Within vdW-DF2, MgBiSbF8 (Cm, monoclinic) is found to have a calculated energy gap of 4.31 eV.

Within HISS, Mn3Pb (Pm-3m, cubic) (remark: not the ground state) is found to have a calculated energy gap of 0.00 eV.

ScCd2 (P6/mmm) (on the lattice of ScZn2) was studied in DFT-HSE06, where its calculated energy gap equals 0.00 eV.

Within HSEsol, Zn3WN4 (I-42m, tetragonal) is found to have a calculated energy gap of 3.22 eV. In the lab, Zn3WN4 (Pmn21) shows a band gap of 4.0 eV (powder, diffuse reflectance).

3R-tungsten disulfide (R3m, rhombohedral) was studied in rMS-RPBEl, where its calculated energy gap equals 1.17 eV. Experiment gives it an optical gap of 2.07 eV (3R).

Within evGW@r²SCAN, ScCd3AlO6 (R3m, rhombohedral) (at 4 GPa) is found to have a calculated energy gap of 2.46 eV.

Within evGW@r²SCAN, CsRb2InI6 (R3, rhombohedral) (on the lattice of CsRb2YI6) is found to have a calculated energy gap of 4.64 eV.

Within DFT-HSE06, Ba2AlNbO6 (Fm-3m) is found to have a calculated energy gap of 4.60 eV.

Within DFT-HSE06, rutile tungsten dioxide (P4_2/mnm, tetragonal) (-1% biaxial strain in the (100) plane) is found to have a calculated energy gap of 0.00 eV.

Ge2ZrTiO8 (Cmm2, orthorhombic) (on the lattice of Hf2ZrTiO8) was studied in DFT-HSE06, where its calculated energy gap equals 3.29 eV.

BaZnOS (barium zinc oxysulfide) (P6_3mc, hexagonal) was studied in DD-RSH-CAM, where its calculated energy gap equals 4.53 eV. When BaZnOS (orthorhombic) is measured, the band gap is 3.9 eV.

Within rVV10, orthorhombic germanium monosulfide (+1.6% uniaxial strain along [001]) is found to have a calculated energy gap of 1.32 eV. Measurements on unstrained GeS (orthorhombic, Pnma) find a band gap of 1.65 eV (direct).

GaAl2P2As (P3m1, trigonal) (at 2 GPa) was studied in DFT (LDA), where its calculated energy gap equals 1.32 eV.

Within DFT-HSE06, LaGeN2F (Cmcm, orthorhombic) (-2.4% uniaxial strain along [100], other dimensions held) is found to have a calculated energy gap of 2.63 eV.

HfTiCN (Pmn2_1, orthorhombic) was studied in DFT-PBEsol, where its calculated energy gap equals 0.00 eV.

kesterite copper cadmium germanium selenide was studied in B1WC, where its calculated energy gap equals 0.91 eV. In experiments on Cu2CdGeSe4 (I-42m), the band gap is 1.29 eV (300 K).